At the GGA-PBEsol level, L10 NiFe (P4/mmm, #123) (ε_[001] = +2%, uniaxial) shows a density of electronic states g(E) within roughly 0.2 eV on either side of the Fermi level of 0.630 states/eV per atom, an avg. Fermi velocity vF of 4.500 10⁵ m/s, an electron spin polarization in an energy window around EF of -31.18 %, a maximum atom-resolved spin moment of 2.540 μB, a strain energy per atom of 2.750 meV/atom and a uniaxial tensile stress (negative in compression) of 4.107 GPa. Measurements on unstrained NiFe (alloy, Fm-3m) find an ordered moment of 2.6 μB (for Fe, neutron diffuse scattering).